Calculations on HfZr3S8 in Amm2 with DFT-PBEsol yield a calculated density of 4.920 g/cm^3, an average nearest-neighbour interatomic distance of 2.529 Å, a unit-cell parameter a of 4.360 Å, a unit cell dimension b of 8.712 Å, a c lattice constant of 12.60 Å and a mean first-shell distance at the S site of 2.800 Å.

Calculations on HAlO2 in Pa-3 with DFT-PBEsol yield a νH of 0.224, a longitudinal acoustic velocity (polycrystalline average) of 10.68 km s⁻¹, a vt (polycrystal) of 6.368 km s⁻¹ and a Debye temperature (elastic) of 1110 K. Measurements on HAlO2 (Pmn21) find a longitudinal speed of sound of 10.04 km/s (single crystal, 295 K, Brillouin scattering) and a transverse speed of sound of 6.41 km/s (single crystal, 295 K, Brillouin scattering).

With DFT-r2SCAN, we obtain for A15 V3Ga in Pm-3n (no spin) a calculated bandgap energy of 0.0 eV. Experimentally, V3Ga (Pm-3n) has a band gap of 0 eV (a metal, no gap).

With RPBE, we obtain for orthorhombic AsO4Ta in Cmmm (at p = 4.5 GPa) a calculated minimum direct band gap of 0.961 eV.

Calculations on VNiSi in F-43m (+4.5% biaxial strain in the (111) plane, other dimensions held) with DFT (LDA) yield a density of electronic states g(E) within roughly 0.2 eV on either side of the Fermi level of 1.399 states/eV per atom, a mean magnitude of the group velocity on the Fermi surface of 1.162 10⁵ m/s, a spin polarization near the Fermi level of 88.43 % and a largest single-site spin moment (m_max) of 0.972 μ_B.

Calculations on Co3Cu3Ni2 in Pmm2 with DFT-PBEsol yield a calculated bandgap energy of 0.0 eV.

Calculations on monoclinic barium lanthanum silver selenide (Ba2LaAg5Se6) in C2/m (keeping the Ba2LaAg5S6 lattice) with DFT-PBEsol yield a directionally averaged hole effective mass (harmonic mean) of 0.493 m₀.

With PBE+U, we obtain for orthorhombic magnesium manganese vanadium oxide (MgMnV4O8) in Imm2 an enthalpy of formation of -2.5 eV/atom.